Calculated properties

TlI (Cmcm) | HSE06@PBE | calculated band gap 2.66 eV [observed: band gap = 2.79 eV]
ZrHf3Si4 (No. 6) | r2SCAN+rVV10 (remark: doubtful: it includes the strain energy of another functional's geometry) | energy of formation -0.91 eV per atom
CoNiSi4 (R-3m) | PBEsol | calculated band gap 0.00 eV
In5P4Sb (Imm2) | PBE | density 4.826 g/cm³ | mean distance to the nearest neighbour 2.606 Å | lattice constant a 4.304 Å | lattice constant b 21.55 Å | lattice constant c 6.081 Å | mean distance from the In site to its 4 nearest neighbours 2.640 Å
CuNi3 (No. 221), at a pressure of 4 GPa | EAM (force field) | volume 10.9 Å³ per atom
Mg3HgSTe3 (No. 25), -0.5% [100] uniaxial strain | vdW-DF2 | hole mass (harmonic mean over directions) 0.339 m_e
Ag2SnBr6 (No. 225) | r²SCAN | volume 29.9 Å³ per atom
PbSi5C6 (No. 156) | PET-MAD-S 1.6 (machine-learned potential) | bulk modulus 184 GPa
NaLiTaNbO6 (No. 146), +3.6% equibiaxial strain in (0001) | PET-MAD-S 1.6+D3(BJ) (machine-learned potential) | volume 11.8 Å³ per atom
Te (No. 51) | MACE-MPA-0 (machine-learned potential) (remark: doubtful) | volume 32.6 Å³ per atom [observed: Te (P3121): volume = 34.00 Å³/atom (diffraction)]
NbPt2Se6 (No. 164) | rev-vdW-DF2 | density of states within about 0.2 eV of the Fermi level 0.372 states/eV per atom
Sc2InGaN4 (No. 11), -2.4% biaxial (001) strain at constant perpendicular cell length | PBE0 | calculated smallest direct gap 3.263 eV
Ag3Au3Sn2 (No. 6) | MACE-MPA-0 (machine-learned potential) | volume 19.6 Å³ per atom
Ga5P3As2 (No. 160), +1% [0001] uniaxial strain, lateral dimensions fixed | GFN1-xTB (tight binding) | energy relative to the unstrained cell 0.873 meV/atom | uniaxial stress, positive in tension 1.203 GPa
Ba4AlFeNb2O12 (Amm2), +4.5% uniaxial strain along [010] | HSE06 | largest spin moment on one atom 4.192 μB
TaMnB2 (Amm2) | r²SCAN | net moment 0.56 μB per atom